First-principles data

RbCl (Pm-3m), +3% biaxial strain in the (111) plane | GGA-PBE | static ε_r 11.9; vs measured: unstrained RbCl (NaCl type, Fm-3m): static permittivity = 5
LiMgSr4 (I422), -1.5% equibiaxial strain in (100) | optB88-vdW | average DOS within approximately ±0.2 eV of the Fermi level 1.010 states/eV per atom
HfO3Pb (P4mm) | HSEsol | calculated VBM–CBM gap 3.16 eV; vs measured: HfO3Pb (perovskite, Pbam): band gap = 3.4 eV (optical measurement)
SnSi5 (Imm2) | DFT-LDA | calculated minimum vertical band gap 0.572 eV
Cd3S3SeZn (P3m1) | GGA-PBEsol | V/N 24.0 Å³/atom
MgZnSe2 (P3m1), +2.25% uniaxial strain along [0001] | GGA-PBEsol | E(ε) − E(0) 2.786 meV/atom | uniaxial stress (tension positive) 1.709 GPa
Co2Ni (Cm), ε_[001] = +1%, uniaxial | vdW-DF-cx | magnetic moment per atom 1.30 μB/atom
In2O3 (Pnma) | SCAN | calculated minimum vertical band gap 0.814 eV; vs measured: In2O3 (bixbyite, Ia-3): band gap = 2.9 eV
AlZr (P4/mmm) | GGA-PBEsol | θ_D from the mean sound velocity 415.5 K
Bi2CaMg2 (P-3m1), ε_[11-20] = -4.5%, uniaxial | GGA-PBEsol | E(ε) − E(0) 11.83 meV/atom | uniaxial stress (tension positive) -2.765 GPa
hcp Hf (P63/mmc), ε_[11-20] = +2%, uniaxial | r²SCAN | V/N 22.4 Å³/atom; vs measured: unstrained Hf (P63/mmc): volume = 22.35 Å³/atom (diffraction)
Mg2SSe (P4/mmm), ε_[110] = -1.5%, uniaxial | GGA-PBE | lowest Γ-point phonon frequency excluding acoustic modes (imaginary reported as negative) 97.78 cm^-1
tetragonal perovskite O3PbTi, ε_[110] = +1.6%, uniaxial | WC | calculated VBM–CBM gap 1.67 eV
As4Ga5In3N4 (P3m1), ε_[1-100] = +1.5%, uniaxial | GGA-PBE | cell length a 3.788 Å | c-axis length 25.08 Å | volumetric mass density 5.649 g/cm3 | mean nearest-neighbour distance 2.230 Å | minimum first-shell coordination distance d_min of In 2.172 Å | d_max from In to its first coordination shell 2.619 Å
Ge3C (R3m) | rev-vdW-DF2 | V/N 18.1 Å³/atom
AsTaO4 (Cmmm), at 3 GPa | GGA-PBEsol | m_e* 0.29 m_0
CN3Ta2W2 (P3m1) | MACE-MPA-0 (machine-learned potential) (remark: without LO-TO splitting) | highest-frequency Γ mode without LO–TO splitting 512 cm^-1
pyrite IrO2 | PW91 (remark: without LO-TO splitting) | highest-frequency Γ mode without LO–TO splitting 678 cm^-1; vs measured: IrO2 (rutile, P42/mnm): highest zone-centre phonon = 752 cm⁻¹ (Raman scattering)
CaO4S (F-43m), ε_[111] = -2%, uniaxial | GGA-PBE (remark: without LO-TO splitting) | highest-frequency Γ mode without LO–TO splitting 1062 cm^-1; vs measured: unstrained CaO4S (Cmcm): highest zone-centre phonon = 1160 cm⁻¹ (Raman)
C6HfSi5 (P3m1) | SevenNet-l3i5+D3(BJ) (machine-learned potential) (remark: without LO-TO splitting) | highest-frequency Γ mode without LO–TO splitting 878 cm^-1
Nb5Si6Ta5 (I-4), +1.6% equibiaxial strain in (001) | GGA-PBE | V/N 16.4 Å³/atom
CaCd2O4Zn (Cm) | GGA-PBE | heat of formation -1.57 eV/atom
O4SiTi (F-43m), under an applied pressure of 3 GPa | GW (G0W0@PBE) | calculated VBM–CBM gap 7.20 eV
Ba2CdMnO4 (P4/mmm) | GGA-PBE | average DOS within approximately ±0.4 eV of the Fermi level 0.117 states/eV per atom | maximum local spin moment 2.607 Bohr magnetons